Computed values

Within HSEsol, YWB4 (space group Pbam) is found to have a volume per atom of 10.3 Å3/atom.

Within r2SCAN, BaLa9Al2N8 (space group P4mm) is found to have a volume per atom of 20.9 Å3/atom.

ordered GaSe0.5S0.5 (space group P-3m1) was studied in r2SCAN+rVV10, where its volume per atom equals 23.1 Å3/atom.

Within r2SCAN+rVV10, CuCd2GaTe4 (space group I-42m) is found to have a volume per atom of 30.6 Å3/atom.

CaMg15Ge16AsN31 (space group P1) was studied in r2SCAN, where its volume per atom equals 12.2 Å3/atom.

Within r2SCAN+rVV10, Si4O5(BO3)2 (space group P1) is found to have a volume per atom of 12.8 Å3/atom.

LiCaLuMg3N4 (space group Pm) was studied in r2SCAN, where its volume per atom equals 12.2 Å3/atom.

NiAs-type VP (space group P63/mmc) was studied in r2SCAN, where its volume per atom equals 14.0 Å3/atom. In the lab, VP (P63/mmc) shows a volume of 13.62 Å³/atom (diffraction).